DFT results

perovskite KTaO$_3$, -1.5% uniaxial strain along [001]; GGA-PBEsol; E$_{strain}$: 4.250 meV/atom; σ$_{uniaxial}$ (tensile > 0): -7.009 GPa
zinc-blende GaAs (F-43m), at 6 GPa; GGA-PBE; volume per atom: 21.9 Å^3/atom; vs experiment: GaAs (F-43m) at ambient pressure: volume = 22.59 Å³/atom (diffraction)
Al$_4$Sb$_3$As (P-43m, no. 215); PET-OMAD-S (machine-learned potential); VRH shear modulus G: 30.44 GPa; VRH Young's modulus: 76.97 GPa; highest Γ-point phonon frequency of the simulation cell: 348.7 cm-1; AlAs–AlSb mixing energy (F-43m endmembers as reference): 17.43 meV/atom; ν$_{VRH}$: 0.264; empirically predicted hardness H$_V$: 4.596 GPa
RbLiO (rubidium lithium oxide) (P4/nmm, no. 129); PET-OMAD-S (machine-learned potential) (remark: doubtful: it relaxed to a cell whose proportions differ from the given one's by over 8%); lowest ω$_{opt}$(Γ) (< 0 if imaginary): 55.79 cm-1
KO3Br (R3m), +3.6% biaxial strain in the (0001) plane; r2SCAN meta-GGA; volume per atom: 17.2 Å^3/atom; vs experiment: unstrained KO3Br (R3m): volume = 16.95 Å³/atom (diffraction)
alpha-Ti (P6$_3$/mmc, no. 194); DFT-LDA (remark: without LO-TO splitting); highest Γ-point phonon frequency: 219 cm-1
graphite (C) (P6$_3$/mmc, no. 194), +1% biaxial strain in the (0001) plane; rev-vdW-DF2; elastic modulus C$_{44}$: 10.98 GPa; E$_{strain}$: 6.277 meV/atom; mean biaxial stress (tension positive): 11.87 GPa; ν$_{VRH}$: 0.180; vs experiment: unstrained C (graphite, P63/mmc): C44 = 4 GPa (velocity of sound), Poisson's ratio = 0.31 (polycrystal, 298 K, isotropic graphite, extrapolated to zero porosity)
antifluorite Na2Se (Fm-3m), +1% biaxial strain in the (001) plane; PBE+D3(BJ); volume per atom: 26.0 Å^3/atom; vs experiment: unstrained Na2Se (Fm-3m): volume = 26.31 Å³/atom (diffraction)